SrGa2O4 (P21/c): calculated and measured properties

Static dielectric constant: calculated: r2SCAN 9.88; revPBE 11.8; r2SCANh 9.6; r2SCAN+D4 9.72; revPBE+D3 10.6; r2SCAN+D3 9.69; PBEsol 10.7; LDA 10.2; PBE+D3 10.6; BLYP 11.4; PBE 11.2; HSE06 10.1; B3LYP 10.3; PBE0 10.1 | expt.: 9.2 (ceramic, microwave frequency, sintered at 1275 C)
Volume: calculated: HSE06 14.47 Å³/atom; LDA 13.7 Å³/atom; r2SCAN+D3 14.18 Å³/atom; PBEsol 14.24 Å³/atom; r2SCAN+rVV10 14.15 Å³/atom; r2SCAN0 14.16 Å³/atom; PBE+D3 14.51 Å³/atom; PBE0 14.46 Å³/atom; HSEsol 14.03 Å³/atom; PBE 14.9 Å³/atom; B3LYP 14.89 Å³/atom; r2SCAN 14.35 Å³/atom; BLYP 15.4 Å³/atom; r2SCANh 14.27 Å³/atom | expt.: 14.42 Å³/atom (diffraction)